DFT results

Task: estimate the HSE06 result for tetragonal Pt5ScSi [No. 123].
Answer: N(E) within ~0.4 eV of EF 0.249 states/eV per atom

Task: estimate the AM05 result for hexagonal Ir6NbV [No. 187].
Answer: N(E) within ~0.4 eV of EF 0.459 states/eV per atom and excess enthalpy over a mechanical mixture of P63/mmc VIr3 and P63/mmc NbIr3 21.85 meV atom⁻¹

Q: What does WC give for a Zr atom occupying a Ti lattice site (ZrTi) in tetragonal In3Ti2 [No. 83] (1/12 substitution)?
A: The N(E) within ~0.4 eV of EF is 0.683 states/eV per atom.

Task: estimate the HSE03+SOC result for orthorhombic NaO6SrTa2 [No. 65].
Answer: N(E) within ~0.4 eV of EF 0.160 states/eV per atom

Q: What does HSE06 give for a neutral As vacancy (next to 3 Mg and 6 Ru) in MgRuAs [P-62m] (54-atom cell)?
A: The N(E) within ~0.4 eV of EF is 0.383 states/eV per atom.

Task: estimate the LDA result for Sb substituting for Pd (site 2 of 2) in D024 TiPd3 [P63/mmc] (1 in 36).
Answer: N(E) within ~0.4 eV of EF 0.747 states/eV per atom

Q: What does OFR2 give for rhombohedral CaHf4S8 [No. 166]?
A: The N(E) within ~0.4 eV of EF is 0.309 states/eV per atom.

Q: What does TM give for a Ta atom occupying a Sr lattice site (TaSr) in orthorhombic HgPbSr [No. 36] (1/8 substitution)?
A: The N(E) within ~0.4 eV of EF is 0.426 states/eV per atom.

Q: What does r2SCAN give for trigonal HfS3TeZr [No. 164]?
A: The N(E) within ~0.4 eV of EF is 0.252 states/eV per atom.

Task: estimate the r2SCAN+SOC result for Ga substituting for Zr in AlB2-type ZrB2 [P6/mmm] (1 in 8).
Answer: N(E) within ~0.4 eV of EF 0.099 states/eV per atom

Q: What does BEEF-vdW give for tetragonal BFe2 [No. 140]?
A: The N(E) within ~0.4 eV of EF is 0.736 states/eV per atom, the spin polarization ratio near the Fermi energy is -24.64 % and the largest on-site spin moment is 2.022 μ_B.
Experiment gives it an ordered moment of 1.9 μB (tetragonal CuAl2-type, for Fe).

Q: What does PBEsol give for a neutral Ag vacancy (next to 7 Ag, 2 Au and 2 Sn) in Au3Ag7Sn [P3m1] (33-atom cell)?
A: The N(E) within ~0.4 eV of EF is 0.291 states/eV per atom.

Q: What does r2SCAN give for a Te atom occupying a P lattice site (TeP) (6-fold site) in triclinic In2PSb [No. 2] (1/9 substitution)?
A: The N(E) within ~0.4 eV of EF is 0.287 states/eV per atom.

Q: What does SG4 give for an As atom occupying a Ti lattice site (AsTi) in cubic SnTi3 [No. 221] (1/24 substitution)?
A: The N(E) within ~0.4 eV of EF is 1.374 states/eV per atom.

Task: estimate the OFR2 result for a Pd atom occupying an Ir lattice site (PdIr) in tetragonal IrSi3U [No. 107] (1/5 substitution).
Answer: N(E) within ~0.4 eV of EF 0.784 states/eV per atom, spin polarization ratio near the Fermi energy 55.70 %, total magnetic moment per cell 12.34 μ_B and largest on-site spin moment 2.260 μ_B

Q: What does r2SCAN+D3(BJ)-ATM give for a C atom occupying a B lattice site (CB) in orthorhombic BCuTi [No. 63] (1/10 substitution)?
A: The N(E) within ~0.4 eV of EF is 0.271 states/eV per atom.